Simulation summary

PbMn2STe2 (#44) | HSE06 (remark: not the ground state) | calculated band gap: 1.28 eV
MnCN2 (#194) | SevenNet-l3i5 (machine-learned potential) (remark: not the ground state) | volume: 11.8 Å³/atom
Mn4SnSe8 (#166), ↑↓↑↓ spin stacking of (10-10) planes | PBEsol | magnetic moment: 0.11 μB/atom
TaNi3 (#221) | PET-OMat-S (machine-learned potential) | volume: 12.4 Å³/atom [experiment: TaNi3 (Pmmn): volume 12.34 Å³/atom (diffraction)]
Ga7P5Sb2 (#160) | SevenNet-l3i5 (machine-learned potential) | shear modulus (Hill average): 31.62 GPa | Young's modulus (Hill average): 81.20 GPa | elastic constant C11: 110.0 GPa | elastic constant C12: 42.96 GPa | elastic constant C13: 36.62 GPa | elastic constant C33: 111.5 GPa
LaV2O6 (#12), ε_biax = +3% in the (010) plane, all other strains zero | vdW-DF2 | calculated band gap: 0.00 eV
Mn4Co8SnPb3 (#221), +1.6% uniaxial deformation along [001] | PBEsol | magnetic moment: 1.27 μB/atom
AgBiTe2 (#160) | HSE06 (remark: doubtful: it relaxed to a cell whose proportions differ from the given one's by over 8%) | formation energy: -0.10 eV/atom
YGaCO (#166) | PBEsol (remark: without LO-TO splitting) | highest zone-center phonon: 647 cm-1
CdHgZn4Te6 (P3m1) | MACE-MPA-0+D3(BJ) (machine-learned potential) | elastic constant C44: 13.08 GPa | Poisson's ratio (Hill average): 0.347 | longitudinal speed of sound in a polycrystal: 3.406 km/s | transverse speed of sound in a polycrystal: 1.648 km/s | elastic Debye temperature: 176.0 K
BaYAg4 (#216) | MS2 | density of states within about 0.2 eV of the Fermi level: 0.742 states/eV per atom
LuNbN2 (#194) | PET-OMAD-S (machine-learned potential) | shear modulus (Hill average): 168.3 GPa | Young's modulus (Hill average): 404.1 GPa | elastic constant C11: 442.4 GPa | elastic constant C12: 131.6 GPa | elastic constant C13: 98.65 GPa | elastic constant C33: 480.3 GPa